As measured, NdAlO3 (R-3c) has a static permittivity of 22.5 (rhombohedral, microwave frequencies). Within r2SCAN+D4, neodymium aluminate in R-3c is found to have a total (electronic + ionic) dielectric constant of 23.
Experimentally, Ca2MgSi2O7 (P-421m) has a static permittivity of 7.97 (along c, two-terminal capacitance at 1 MHz). akermanite dicalcium magnesium disilicate was studied in PBE0, where its total (electronic + ionic) dielectric constant equals 12.
In experiments on RbF (Fm-3m), the static permittivity is 5.99 (4.2 K). Within PBE+D3, B1 rubidium fluoride is found to have a total (electronic + ionic) dielectric constant of 7.
Experiment gives LiNbO3 (R3c) a static permittivity of 28 (single crystal, along polar axis). Within HSEsol, ferroelectric LiNbO3 in R3c is found to have a total (electronic + ionic) dielectric constant of 35.
As measured, MgNb2O6 (Pbcn) has a static permittivity of 21.4 (ceramic, at microwave frequencies). Within hybrid DFT (HSE06), columbite-type magnesium niobate is found to have a total (electronic + ionic) dielectric constant of 22.
Within r2SCAN+D3, with HSE06's ε∞, CdCl2-type nickel chloride is found to have a total (electronic + ionic) dielectric constant of 5.
Experimentally, MgS (Fm-3m) has a static permittivity of 11 (rock salt). B1 magnesium sulfide was studied in PBE+D3, where its total (electronic + ionic) dielectric constant equals 14.
In the lab, SrGa2O4 (P21/c) shows a static permittivity of 9.2 (ceramic, microwave frequency, sintered at 1275 C). Within BLYP, SrGa2O4 in P21/c is found to have a total (electronic + ionic) dielectric constant of 11.
In the lab, Ca3ZrSi2O9 (P21/c) shows a static permittivity of 10.6 (cuspidine, ceramic, microwave frequency). baghdadite (Ca3ZrSi2O9) was studied in B3LYP, where its total (electronic + ionic) dielectric constant equals 12.
As measured, CaCO3 (R-3c) has a static permittivity of 8 (calcite, 300 K). Within DFT (PBEsol), calcite calcium carbonate in R-3c is found to have a total (electronic + ionic) dielectric constant of 9.
Measurements on RbI (Fm-3m) find a static permittivity of 5 (at 2 MHz). Within r2SCAN0, rock-salt rubidium iodide is found to have a total (electronic + ionic) dielectric constant of 5.
TlTiO(PO4) in Pna21 was studied in r2SCAN+rVV10, where its total (electronic + ionic) dielectric constant equals 25.